Calculations on Li2PtCd (F-43m) with DFT-PBE yield a C44 of 33.53 GPa and a Poisson's ratio (Hill) of 0.416.

With TPSS, we obtain for ScInN2 (C2/m) (remark: doubtful: it includes the strain energy of another functional's geometry) a formation energy of -0.85 eV/atom.

With SevenNet-0 (machine-learned potential), we obtain for Sc2GaAl2N5 (Imm2) a formation energy of -1.30 eV/atom.

Calculations on a sheet of TaSnTe4 with PET-OMat-S (machine-learned potential) yield a formation energy of -0.24 eV/atom.

With DFT (LDA), we obtain for Co2PdNi (Pmmm) a N(E) within ~0.2 eV of E_F of 1.233 states/eV per atom, an average band velocity magnitude at E_F of 2.597 10⁵ m/s, a spin polarization near the Fermi level of -77.02 % and a highest spin moment of any atom of 1.861 μB.

Calculations on TiWO5 (Pmc21) with PET-OMAD-S (machine-learned potential) (remark: without LO-TO splitting) yield a highest optical phonon frequency at Γ of 1032 cm^-1.

With PET-OMat-S+D3(BJ) (machine-learned potential), we obtain for corundum-type In2O3 (R-3c) a cell volume per atom of 13.0 Å³ per atom. Experiment gives it a volume of 12.61 Å³/atom (diffraction).

Calculations on a sheet of SrBrI with DFT-PBEsol yield a softest optical mode frequency at q = 0 (negative if unstable) of 78.58 cm^-1.

Calculations on NaMo6Se8 (R-3) (+2.4% biaxial strain in the (0001) plane) with GFN1-xTB (tight binding) yield a computed E_g of 0.00 eV.

Calculations on antiperovskite Ca3PbO with HSEsol yield a computed minimum direct band gap of 0.326 eV.

With DFT-PBE, we obtain for a sheet of Sn2SeTe (+1% biaxial strain in its plane) (remark: doubtful: the k-points may have missed a band edge, or a crossing of bands) an electron effective mass m* of 0.11 m₀.

With rev-vdW-DF2, we obtain for WReS2Te2 (P-6m2) (at 1 GPa) a lattice parameter along the a axis of 3.391 angstrom, a c of 12.74 angstrom, a mass per unit volume of 9.018 g/cc, a mean nearest-neighbor separation of 2.566 angstrom and an average distance from the W site to its 6 nearest neighbors of 2.714 angstrom.